Computed values

formula; symmetry; case; functional; remark; result; observed
HfPtS4; P2/m; -; PBE+D3(BJ); -; formation energy from the elements -1.0 eV/atom; -
PbAl2TiO6; P4/mmm; -; LDA; doubtful; effective mass of electrons 1.11 m0; -
InGa₃B₄O₁₂; No. 155; -; GGA-PBE; -; atomic volume 10 Å3/atom; -
ScGaO₃; No. 12; -; GGA-PBEsol; -; "lattice parameter a 12.80 Å; unit-cell parameter b 3.165 Å; c 5.941 Å; ρ 4.595 g/cc; mean distance to the closest neighbouring atom 1.889 Å; lattice parameter β (conventional cell) 102.3 deg"; -
Cd₈Se₅Te₃; No. 156; (0001) biaxial strain, ε = -3%; PET-OMat-S (machine-learned potential); -; atomic volume 31 Å3/atom; -
MgZn₃O₄; No. 25; -; r²SCAN; doubtful; hole conductivity effective mass (directional harmonic mean) 0.722 m0; -
YPaO₄; No. 141; (001) biaxial strain, ε = +4.5%; AM05; -; effective mass of electrons 2.60 m0; -
SiGe; No. 156; (0001) biaxial strain, ε = +1.2%; GGA-PBEsol; -; minimum optical phonon frequency ω_min at the Γ point (imaginary modes negative) 63.48 cm-1; -
GeTeSe₄; No. 65; -; rSCAN; -; density of electronic states g(E) within roughly 0.2 eV on either side of the Fermi level 0.535 states/eV per atom; -
ScIn2AlO6; Cm; -1% biaxial strain in the (010) plane; LDA; doubtful; hole conductivity effective mass (directional harmonic mean) 1.116 m0; -
SnSi₄Ge₅; No. 119; (001) biaxial strain, ε = -1.2%; GGA-PBE; doubtful; effective mass of electrons 0.25 m0; -
Ga3Al2Sb5; R3m; -; GGA-PBE; doubtful: it includes the strain energy of another functional's geometry; formation energy from the elements -0.2 eV/atom; -
rhombohedral moly disulfide; -; +3.6% uniaxial deformation along [11-20]; GFN1-xTB (tight binding); doubtful: it relaxed to a cell whose proportions differ from the given one's by over 8%; "E_strained − E_unstrained 8.898 meV per atom; longitudinal stress in uniaxial tension (+) or compression (−) 4.304 GPa"; -
W₂HfSi₆; No. 12; in the W₂MoSi₆ lattice; GGA-PBEsol; -; density of electronic states g(E) within roughly 0.2 eV on either side of the Fermi level 0.203 states/eV per atom; -
tetragonal barium metatitanate; No. 99; (100) biaxial strain, ε = -3%; LDA; doubtful; atomic volume 12 Å3/atom; unstrained BaTiO3 (P4mm): volume = 12.85 Å³/atom (diffraction)
RuNi2Si6; I4/mmm; -; PET-OMat-S (machine-learned potential); -; formation energy from the elements -0.4 eV/atom; -